KRb3SeSO6 [P3m1]; PBEsol; atomic volume 20.0 Å3/atom
monoclinic AlBN2 [Pm], biaxial ε∥ = +2.4%, (100) plane; r2SCAN+rVV10; energy relative to the unstrained structure 9.366 meV per atom; average of the two in-plane principal stresses (tension taken as positive) 6.558 GPa
tetragonal Sc3S4 [I4/mmm], biaxial ε∥ = +0.8%, (100) plane; r²SCAN; D(E) averaged from about 0.2 eV below to about 0.2 eV above EF 0.279 states/eV per atom; energy relative to the unstrained structure 1.743 meV per atom; average of the two in-plane principal stresses (tension taken as positive) 1.703 GPa
rhombohedral Mg2Zn3S4Te [R3m]; BLYP+D3; atomic volume 23.0 Å3/atom
monoclinic MgCd2Zn3S6 [Cm]; HSE06; theoretical minimum direct band gap 2.791 eV
monoclinic CaTl2Cl4 [C2/m]; HSE06+BSE; binding energy of the lowest zero-momentum exciton 0.673 eV; refractive index at λ = 589 nm from the Bethe–Salpeter equation 2.142
tetragonal rubidium tetrabromozincate [I4/mmm]; AM05 (remark: without LO-TO splitting); ω_max(Γ) 171 cm^-1
trigonal Re2STe3 [P-3m1]; optPBE-vdW; atomic volume 25.0 Å3/atom
B2NP [I-42d]; B3PW91; theoretical band-gap energy 3.79 eV
rhombohedral CdYAsSe [R3m]; r²SCAN; lowest q = 0 optical phonon frequency ν_opt (minus sign if imaginary) 30.50 cm^-1
La4Sb2S3 [P-3m1]; optB88-vdW; elastic modulus C33 36.01 GPa; elastic modulus C44 4.08 GPa; polycrystalline Poisson's ratio ν (Hill average) 0.361
rhombohedral CsCu2BiCl6 [R-3], under uniaxial strain of -2% in the [0001] direction; r²SCAN (remark: without LO-TO splitting); ω_max(Γ) 273 cm^-1
La6IrO12 [R-3], +1.6% uniaxial strain along [0001]; r²SCAN (remark: without LO-TO splitting); ω_max(Γ) 663 cm^-1
rhombohedral Sr2PtNi3 [R-3m]; PBEsol; lowest q = 0 optical phonon frequency ν_opt (minus sign if imaginary) 88.63 cm^-1
CuAlSSe [Cc]; r²SCAN; atomic volume 19.9 Å3/atom
NbPtMo2Se8 [Pmm2]; r2SCAN+D3(BJ); crystal density 7.336 g/cm3; ⟨dNN⟩ 2.538 Å; a 3.383 Å; b-axis length 12.61 Å; unit-cell parameter c 5.898 Å; average distance from the Pt site to its 6 nearest neighbors 2.589 Å
tetragonal LaIr2Ga2 [I4/mmm]; PBEsol; elastic modulus C33 195.1 GPa; elastic modulus C44 56.86 GPa; polycrystalline Poisson's ratio ν (Hill average) 0.314; speed of sound (longitudinal, polycrystalline) 4.197 km/s; transverse acoustic velocity vT in polycrystalline form 2.186 km/s; θD from elastic constants 276.1 K
monoclinic Pb4SSe2Te [P2/m]; vdW-DF-cx (remark: doubtful: it includes the strain energy of another functional's geometry); formation enthalpy -0.51 eV atom⁻¹
monoclinic Lu2InSn3O6 [C2/m], under biaxial strain of -3% in the (010) plane, other dimensions fixed; HSE06; D(E) averaged from about 0.4 eV below to about 0.4 eV above EF 0.109 states/eV per atom; energy relative to the unstrained structure 28.61 meV per atom; average of the two in-plane principal stresses (tension taken as positive) -10.15 GPa
Sb2Te3 [Pnma]; PET-OMat-S+D3(BJ) (machine-learned potential); shear modulus (VRH average) 10.27 GPa; Hill-averaged Young's modulus 27.46 GPa; highest Gamma-point phonon wavenumber of the calculated cell 167.1 cm^-1; polycrystalline Poisson's ratio ν (Hill average) 0.337; vs expt.: Sb2Te3 (R-3m): shear modulus 18 GPa (polycrystal, 300 K, resonant ultrasound), Young's modulus 45 GPa (polycrystal, 300 K, resonant ultrasound)
MgCdZn3S5 [R3m]; MACE-MPA-0+D3(BJ) (machine-learned potential); lowest q = 0 optical phonon frequency ν_opt (minus sign if imaginary) 29.86 cm^-1
tetragonal potassium metaborate [I-42d]; LDA; ε∞ (isotropic average) 3.111; mean long-wavelength refractive index 1.764; linear birefringence (e-ray index minus o-ray index) -0.006; vs expt.: KBO2 (hexagonal, R-3c): refractive index 1.526 (at 589 nm, in the basal plane)
V2GaC [R3m]; RPA@r2SCAN; formation enthalpy -0.53 eV atom⁻¹
rhombohedral niobium arsenide [R3m]; MACE-MPA-0 (machine-learned potential); atomic volume 17.7 Å3/atom; vs expt.: NbAs (I41md): volume 17.39 Å³/atom (diffraction)